Calculated properties

1. Mn₅NiSnGe (Amm2, no. 38), -1.5% uniaxial strain along [001]: LDA magnetic moment 1.04 μB/atom
2. K4SnS4 (P-43m), +1.5% biaxial strain in the (001) plane: PBEsol+D3(BJ) volume 28.4 Å³/atom
3. GaAl3O6 (R3), -3% uniaxial strain along [0001], other dimensions held: PBE0@PBE calculated smallest direct gap 7.189 eV [experiment: GaAl3O6 (alloy, R-3c): band gap = 7.88 eV (film, XPS energy-loss onset)]
4. antifluorite Mg2Sn (Fm-3m): r²SCAN volume 25.7 Å³/atom [experiment: volume = 25.73 Å³/atom (diffraction)]
5. stannite-type Cu₂CoSnSe₄, +2.4% biaxial strain in the (110) plane: PBE calculated band gap 0.00 eV
6. YLuTa₂O₈ (C2, no. 5), +1.2% biaxial strain in the (001) plane: r²SCAN calculated band gap 4.61 eV
7. GaAl₂ (I4/mmm, no. 139), at 2.5 GPa: PBEsol (remark: without LO-TO splitting) highest zone-center phonon 294 cm-1
8. TiPt₂S₂Se₄, two-dimensional (2D) nanosheet: r²SCAN (remark: doubtful) ionization potential 5.80 eV
9. BaSrHf2O6 (Fm-3m), -1.5% biaxial strain in the (001) plane: HSE06@PBE calculated smallest direct gap 5.433 eV
10. Mn₂P₂S₃Se₃ (R3, no. 146), -0.5% biaxial strain in the (0001) plane: HSE06 calculated smallest direct gap 2.579 eV, largest spin moment on one atom 4.457 μB [experiment: unstrained MnPS1.5Se1.5 (alloy, layered rhombohedral, MnPSe3 type, R-3): ordered moment = 4.37 μB (for Mn, 15 K, neutron magnetic PDF)]
11. CrFeGa₂ (P4/mmm, no. 123), +0.8% uniaxial strain along [110]: PBE magnetic moment 0.00 μB/atom
12. B₃AlP₂As₂ (R3m, no. 160): PBE density 3.813 g/cm³, mean distance to the nearest neighbour 2.056 Å, lattice constant a 3.416 Å, lattice constant c 35.06 Å, mean distance from the B site to its 4 nearest neighbours 2.059 Å
13. CaZnF₄ (I4₁/amd, no. 141): PBE calculated smallest direct gap 4.473 eV
14. Ta₃NbCN₃ (Cm, no. 8): SCAN density of states within about 0.2 eV of the Fermi level 0.278 states/eV per atom
15. MgCdS₂ (P3m1, no. 156), +1.5% uniaxial strain along [11-20]: PBE volume 24.6 Å³/atom
16. HfSnS4 (P-4m2): vdW-DF volume 23.3 Å³/atom
17. Gd3AlO6 (Cmc21): PBE+U formation energy -3.77 eV/atom
18. FeCoB₂ (I-4m2, no. 119): PBEsol volume 7.7 Å³/atom
19. VCuI2F (P2/m), on the lattice of VCuBr2F: LDA (remark: doubtful) density of states within about 0.4 eV of the Fermi level 0.466 states/eV per atom
20. Li₂O (Fm-3m, no. 225): PBE density 1.997 g/cm³, mean distance to the nearest neighbour 2.006 Å, lattice constant a 4.632 Å, mean distance from the O site to its 8 nearest neighbours 2.006 Å [experiment: density = 2.013 g/cm³ (CaF2 type), a = 4.61 Å (fluorite)]
21. Mg₂TiB₆ (C2/m, no. 12): r²SCAN density of states within about 0.2 eV of the Fermi level 0.209 states/eV per atom
22. Ga₄N₃P (P-6m2, no. 187): PBE+D3(BJ) (remark: doubtful) density of states within about 0.2 eV of the Fermi level 0.020 states/eV per atom
23. Al₆NP₅ (C222, no. 21): SevenNet-0 (machine-learned potential) (remark: without LO-TO splitting) highest zone-center phonon 440 cm-1
24. cubic SrHfO3 (Pm-3m): MACE-MPA-0 (machine-learned potential) volume 14.2 Å³/atom